Simulation summary

r²SCAN predicts that trigonal Sr3ZrFeRuO9 (P3m1) has a ρ of 5.915 g cm⁻³.

r²SCAN gives trigonal Li2ZrF6 a ρ of 3.692 g cm⁻³, a mean nearest-neighbour (NN) spacing of 2.007 Å, an a of 4.951 Å, a lattice parameter c of 4.641 Å and an avg. NN distance at the Zr site (6 neighbors) of 2.024 Å. In experiments on Li2ZrF6 (P-31m), a = 4.973, c = 4.658 Å (diffraction).

PBEsol predicts that cubic ScAg2Zn (Fm-3m) has a ρ of 7.978 g cm⁻³, a mean nearest-neighbour (NN) spacing of 2.804 Å, an a of 6.475 Å and an avg. NN distance at the Ag site (8 neighbors) of 2.804 Å.

r2SCAN+rVV10 gives trigonal MoPtSe2Te2 (P-3m1) a ρ of 8.112 g cm⁻³, a mean nearest-neighbour (NN) spacing of 2.626 Å, an a of 3.645 Å, a lattice parameter c of 12.53 Å and an avg. NN distance at the Mo site (6 neighbors) of 2.751 Å.

r2SCAN+D3(BJ) predicts that Zr4SSe6Te (P3m1) has a ρ of 5.355 g cm⁻³, a mean nearest-neighbour (NN) spacing of 2.685 Å, an a of 3.792 Å, a lattice parameter c of 24.87 Å and an avg. NN distance at the Zr site (6 neighbors) of 2.700 Å.

r²SCAN gives rhombohedral BiVO3 (R3c) a ρ of 8.337 g cm⁻³, a mean nearest-neighbour (NN) spacing of 2.058 Å, an a of 5.574 Å, a lattice parameter c of 13.67 Å and an avg. NN distance at the V site (6 neighbors) of 2.019 Å.

PBEsol predicts that CaTiRhP2 (I-4m2) has a ρ of 5.081 g cm⁻³, a mean nearest-neighbour (NN) spacing of 2.547 Å, an a of 4.044 Å, a lattice parameter c of 10.11 Å and an avg. NN distance at the Ti site (4 neighbors) of 2.407 Å.

r²SCAN gives MnIrCoAl (P42/mmc) a ρ of 10.92 g cm⁻³ and a mean nearest-neighbour (NN) spacing of 2.543 Å.

r²SCAN predicts that Tl2GeClBr3 (Immm) has a ρ of 5.422 g cm⁻³, a mean nearest-neighbour (NN) spacing of 2.832 Å, an a of 5.152 Å, a b lattice parameter of 5.393 Å, a lattice parameter c of 16.68 Å and an avg. NN distance at the Tl site (9 neighbors) of 3.594 Å.

PBEsol predicts that rhombohedral Hf3CrN4 (R-3m) has a ρ of 12.64 g cm⁻³, a mean nearest-neighbour (NN) spacing of 2.179 Å, an a of 3.148 Å, a lattice parameter c of 29.56 Å and an avg. NN distance at the Hf site (6 neighbors) of 2.227 Å.

r2SCAN+D3(BJ) predicts that trigonal NbVBr6 (P-31m) has a ρ of 4.513 g cm⁻³, a mean nearest-neighbour (NN) spacing of 2.579 Å, an a of 6.599 Å, a lattice parameter c of 6.081 Å and an avg. NN distance at the Br site (2 neighbors) of 2.588 Å.

r²SCAN gives trigonal MgTiN2 (P3m1) a ρ of 3.819 g cm⁻³, a mean nearest-neighbour (NN) spacing of 2.021 Å, an a of 3.079 Å, a lattice parameter c of 5.307 Å and an avg. NN distance at the Mg site (4 neighbors) of 2.059 Å.

HSE06 predicts that monoclinic Cu2GaAlS4 (C2) has a ρ of 3.892 g cm⁻³ and a mean nearest-neighbour (NN) spacing of 2.282 Å.

r²SCAN predicts that orthorhombic PtCu (Cmmm) has a ρ of 15.86 g cm⁻³, a mean nearest-neighbour (NN) spacing of 2.592 Å, an a of 5.374 Å, a b lattice parameter of 14.79 Å, a lattice parameter c of 2.725 Å and a minimum Pt–neighbor distance d_min of 2.611 Å. In the lab, PtCu (hongshiite, R-3m) shows a density of 15.75 g/cm³.

HSE06+D3 gives triclinic C12H14Cl2N2O8 (P-1) (at 4.5 GPa) a ρ of 2.005 g cm⁻³, a mean nearest-neighbour (NN) spacing of 1.183 Å, a d_min(H–first shell) of 1.075 Å, a maximum first-shell H–neighbour separation r_max of 1.085 Å and a change in cell volume of -16.79 %.

r2SCAN+rVV10 predicts that monoclinic TaMo2S3Se3 (Cm) has a ρ of 6.399 g cm⁻³, a mean nearest-neighbour (NN) spacing of 2.441 Å, an a of 13.73 Å, a b lattice parameter of 3.326 Å, a lattice parameter c of 8.649 Å and a conventional unit cell angle β of 112.0 degrees.